Computed values

formula  space group  method  average volume per atom [Å³/atom]  observed
FeB-type TiB  -  PET-OMATPES (a learned potential that was trained on r²SCAN), at its own relaxed structure and not DFT's  11  volume = 10.67 Å³/atom (diffraction)
V2AlC MAX phase  P63/mmc  rVV10  12  -